Calculated properties

Crystal & Symmetry & System & Functional & Remark & Result & experiment \\
\hline
CuC$_{2}$N$_{2}$S$_{2}$ & P-1, triclinic & - & r²SCAN+rVV10 & - & highest zone-centre vibration of the computed cell 2163 cm⁻¹; largest spin moment on one atom 0.488 μB & ordered moment 0.3 μB (for Cu, at 1.4 K, by neutron diffraction, on a powder) \\
wurtzite magnesium oxide & - & - & r2SCAN meta-GGA & - & highest zone-centre vibration of the computed cell 546.6 cm⁻¹ & - \\
BaNiRuGe2 & F222 & - & MACE-MPA-0 (machine-learned potential) & - & highest zone-centre vibration of the computed cell 241.5 cm⁻¹ & - \\
Na2MnSnS4 & I-4 & +1% biaxial strain in the (001) plane & HSE06 hybrid DFT & - & highest zone-centre vibration of the computed cell 367.2 cm⁻¹; largest spin moment on one atom 4.463 μB; energy relative to the unstrained cell 0.321 meV/atom; mean in-plane stress, positive in tension 0.200 GPa & - \\
In$_{2}$PBi & I-42d, tetragonal & - & r2SCAN meta-GGA & - & highest zone-centre vibration of the computed cell 299.9 cm⁻¹ & - \\
Ge2TeS2Se & Cm & - & PET-OMAD-S+D3(BJ) (machine-learned potential) & doubtful: it relaxed to a cell whose proportions differ from the given one's by over 8% & highest zone-centre vibration of the computed cell 403.2 cm⁻¹ & - \\
ScCu$_{2}$Au$_{2}$Sn & Imm2, orthorhombic & - & PET-MAD-S 1.6 (machine-learned potential) & - & highest zone-centre vibration of the computed cell 267.5 cm⁻¹ & - \\
Ca3Bi2 & P-3m1 & - & r2SCAN meta-GGA & doubtful: it relaxed to a cell whose proportions differ from the given one's by over 8% & highest zone-centre vibration of the computed cell 183.9 cm⁻¹ & - \\
ordered K$_{0.5}$Rb$_{0.5}$HI$_{2}$ & I422, tetragonal & - & MACE-MPA-0 (machine-learned potential) & - & highest zone-centre vibration of the computed cell 819.3 cm⁻¹; energy of mixing from RbHI2 and KHI2 in the I4/mcm structure 2.456 meV/atom & - \\
Sc2TaNbO8 & P-1 & - & HSE06 hybrid DFT & - & highest zone-centre vibration of the computed cell 864.2 cm⁻¹ & - \\
SnGe$_{6}$C & Cm, monoclinic & - & DFT (PBEsol) & - & highest zone-centre vibration of the computed cell 620.4 cm⁻¹ & - \\
PbSe$_{2}$O$_{6}$ & P2$_{1}$/c, monoclinic & - & DFT (PBEsol) & - & highest zone-centre vibration of the computed cell 798.1 cm⁻¹ & - \\